DFT results

compound	theory	calculated direct band gap [eV]	measured
3R β-CuCNS	BLYP	2.857	CuCNS (rhombohedral beta-CuCNS, R3m): smallest direct gap = 3.84 eV (film, UV-vis absorption)